Calculated properties

formula	symmetry	system	method	volume [Å^3/atom]	expt.
KBBF (KBe2BO3F2)	R32	-0.75% biaxial strain in the (0001) plane	PET-MAD-S 1.6 (machine-learned potential)	12	unstrained KBe2BO3F2 (R32): volume 11.78 Å³/atom (diffraction)
Ti2PtPdSi4	Pm	-2.4% biaxial strain in the (100) plane	GGA-PBE	16	-
O$_2$SeY$_2$	No. 164	+1% axial strain in the [0001] direction	SevenNet-l3i5 (machine-learned potential)	18	-
2H-S$_2$Sn	-	ε$_{biax}$ = -2.4% in the (0001) plane	r2SCAN+D3(BJ)	22	-
TlPbI2Br	P4/mmm	at 6 GPa	PET-MAD-S 1.6 (machine-learned potential)	38	-
HfN$_2$Ta	No. 187	at a pressure of 2 GPa	SevenNet-0 (machine-learned potential)	11	-
Ag$_5$CuSn$_2$	No. 25	-1.5% axial strain in the [100] direction	r²SCAN	18	-
Cu1 Mg1 O2	No. 187	-	GGA-PBE	11	-